First-principles data

formula  space group  case  functional  remark  result  expt.
B2 RhAl  Pm-3m  -  revPBE  -  N(E) within ~0.2 eV of E_F 0.294 states/eV per atom; average band velocity magnitude at E_F 5.415 10⁵ m/s; Voigt–Reuss–Hill shear modulus 88.72 GPa; Hill Young's modulus E_H 230.1 GPa; elastic modulus C11 279.4 GPa; elastic modulus C12 143.0 GPa  -
HfMoN2  P-3m1, trigonal  -  r²SCAN+rVV10  doubtful  N(E) within ~0.2 eV of E_F 0.244 states/eV per atom  -
lithium gallium ditelluride  R3m, rhombohedral  -  PBEsol  doubtful  N(E) within ~0.2 eV of E_F 0.049 states/eV per atom  -
fcc Ca  Fm-3m  at 2 GPa  PBEsol  -  N(E) within ~0.2 eV of E_F 1.200 states/eV per atom; average band velocity magnitude at E_F 3.240 10⁵ m/s; direction-averaged Drude plasma frequency 3.400 eV; ρ_0λ averaged over transport directions 12.91 10⁻¹⁶ Ω m²  -
La2VMnS6  Fm-3m, cubic  -  LDA  not the ground state  N(E) within ~0.2 eV of E_F 0.604 states/eV per atom; spin polarization near the Fermi level 58.98 %; largest local spin magnetic moment μ_spin 3.409 Bohr magnetons  -
Ni6TaGeSi  P-6, hexagonal  on the lattice of Pt6TaGeSi  LDA  -  N(E) within ~0.2 eV of E_F 0.528 states/eV per atom  -
W2Mo  I4/mmm  -  rSCAN  -  N(E) within ~0.2 eV of E_F 0.476 states/eV per atom; average band velocity magnitude at E_F 7.654 10⁵ m/s  -
Hf2P  P-62m  +3% biaxial strain in the (0001) plane  r2SCAN  -  N(E) within ~0.2 eV of E_F 0.863 states/eV per atom; strain energy 22.84 meV/atom; average in-plane stress (σ_xx + σ_yy)/2 (tensile > 0) 4.941 GPa  -
Pd4Co2Si3  Amm2, orthorhombic  spins ferromagnetic  PBEsol  -  N(E) within ~0.2 eV of E_F 0.607 states/eV per atom; spin polarization near the Fermi level -19.38 %; largest local spin magnetic moment μ_spin 0.362 Bohr magnetons  -
Mn3Co3Pt2  P4mm, tetragonal  +2% biaxial strain in the (001) plane  LDA  not the ground state  N(E) within ~0.2 eV of E_F 1.136 states/eV per atom; spin polarization near the Fermi level -36.05 %; largest local spin magnetic moment μ_spin 3.456 Bohr magnetons  -
BiRuO3  R3c, rhombohedral  +0.8% biaxial strain in the (0001) plane  PBE  -  N(E) within ~0.2 eV of E_F 0.703 states/eV per atom; strain energy 1.431 meV/atom; average in-plane stress (σ_xx + σ_yy)/2 (tensile > 0) 2.534 GPa  -
ordered Si0.5Sn0.5  Cm, monoclinic  +2% biaxial strain in the (100) plane, other dimensions held  optB88-vdW  -  N(E) within ~0.2 eV of E_F 0.045 states/eV per atom  -
CoCu  P63/mmc  -0.8% uniaxial strain along [1-100]  PBEsol  -  N(E) within ~0.2 eV of E_F 1.048 states/eV per atom; average band velocity magnitude at E_F 3.095 10⁵ m/s; spin polarization near the Fermi level -66.51 %; largest local spin magnetic moment μ_spin 1.526 Bohr magnetons; strain energy 0.543 meV/atom; stress along the uniaxial loading direction (positive for tension) -1.938 GPa  -
Fe4Co3Ni  Cmmm  -1.5% biaxial strain in the (001) plane, other dimensions held  PBEsol  -  N(E) within ~0.2 eV of E_F 1.004 states/eV per atom; spin polarization near the Fermi level -71.24 %; largest local spin magnetic moment μ_spin 2.635 Bohr magnetons  -
PdCdSi  Fmmm  -  r2SCAN  -  N(E) within ~0.2 eV of E_F 0.306 states/eV per atom  -
TaTiNb2Cu4  P4mm, tetragonal  at 16 GPa  AM05  -  N(E) within ~0.2 eV of E_F 0.797 states/eV per atom  -
AuIn2Sn2  Aea2, orthorhombic  +1.5% biaxial strain in the (001) plane  PBEsol  doubtful  N(E) within ~0.2 eV of E_F 0.453 states/eV per atom; strain energy 1.757 meV/atom  -
Fe3PdN  Pm-3m  -  PBE  -  N(E) within ~0.2 eV of E_F 0.806 states/eV per atom; spin polarization near the Fermi level -70.06 %; Voigt–Reuss–Hill shear modulus 86.24 GPa; Hill Young's modulus E_H 225.8 GPa; elastic modulus C11 326.9 GPa; elastic modulus C12 132.6 GPa  -
fcc iridium  -  -  r²SCAN+rVV10  -  N(E) within ~0.2 eV of E_F 0.884 states/eV per atom; average band velocity magnitude at E_F 8.097 10⁵ m/s; Voigt–Reuss–Hill shear modulus 241.2 GPa; Hill Young's modulus E_H 599.5 GPa; elastic modulus C11 645.5 GPa; elastic modulus C12 259.5 GPa  shear modulus = 210 GPa (fcc), Young's modulus = 530 GPa, C11 = 580 GPa (fcc, 298 K), C12 = 242 GPa (single crystal, 300 K)
IrRuCo2  P4/mmm, tetragonal  -  LDA  -  N(E) within ~0.2 eV of E_F 1.465 states/eV per atom; average band velocity magnitude at E_F 3.606 10⁵ m/s; spin polarization near the Fermi level 5.29 %; largest local spin magnetic moment μ_spin 0.630 Bohr magnetons  -
Hf4CdAlC2  P-6m2, hexagonal  -  PBEsol  -  N(E) within ~0.2 eV of E_F 0.459 states/eV per atom  -
vanadium(IV) sulfide  -  2D sheet  PBEsol  -  N(E) within ~0.2 eV of E_F 0.766 states/eV per atom; mean 2D Young's modulus 98.21 N/m  -
Cd3GaN  Pm-3m, cubic  -  SCAN  -  N(E) within ~0.2 eV of E_F 0.550 states/eV per atom  -
Pt3Zn3Sn2  P-6m2  -  PBEsol  -  N(E) within ~0.2 eV of E_F 0.346 states/eV per atom  -
BaZrSb6  C2/m  -1.2% biaxial strain in the (001) plane  RPBE  -  N(E) within ~0.2 eV of E_F 0.297 states/eV per atom  -
TaWSSe3  P3m1, trigonal  -1% uniaxial strain along [11-20]  LDA  -  N(E) within ~0.2 eV of E_F 0.451 states/eV per atom  -
Ba2RuTaO6  P4/mmm, tetragonal  -  PBEsol  doubtful  N(E) within ~0.2 eV of E_F 0.334 states/eV per atom; spin polarization near the Fermi level -21.05 %  -
Mg6As3Bi  R-3m, rhombohedral  -1.5% biaxial strain in the (0001) plane  rSCAN  -  N(E) within ~0.2 eV of E_F 0.036 states/eV per atom  -
HfTi3N4  C2/m  -3% biaxial strain in the (100) plane, other dimensions held  r2SCAN  -  N(E) within ~0.2 eV of E_F 0.372 states/eV per atom; average in-plane stress (σ_xx + σ_yy)/2 (tensile > 0) -22.92 GPa  -
Fe4PtNi5  P2/m, monoclinic  -4.5% biaxial strain in the (100) plane  PBEsol  -  N(E) within ~0.2 eV of E_F 0.923 states/eV per atom; spin polarization near the Fermi level -46.87 %; largest local spin magnetic moment μ_spin 2.607 Bohr magnetons; strain energy 72.25 meV/atom; average in-plane stress (σ_xx + σ_yy)/2 (tensile > 0) -22.68 GPa  -
TiWCN  P3m1, trigonal  -  PBEsol  -  N(E) within ~0.2 eV of E_F 0.343 states/eV per atom  -
Ti5Nb  Pmmm  -2.4% biaxial strain in the (010) plane  PBE  -  N(E) within ~0.2 eV of E_F 1.696 states/eV per atom; average in-plane stress (σ_xx + σ_yy)/2 (tensile > 0) -0.270 GPa  -